Computed values

Task: estimate the DFT (PBE) result for In5Sn [R32].
Answer: mean atomic volume 27.7 A^3/atom

In the lab, ZnNi (Pm-3m) shows a volume of 12.30 Å³/atom (diffraction).
Q: What does DFT (PBEsol) give for beta-ZnNi [Pm-3m, no. 221]?
A: The mean atomic volume is 11.5 A^3/atom.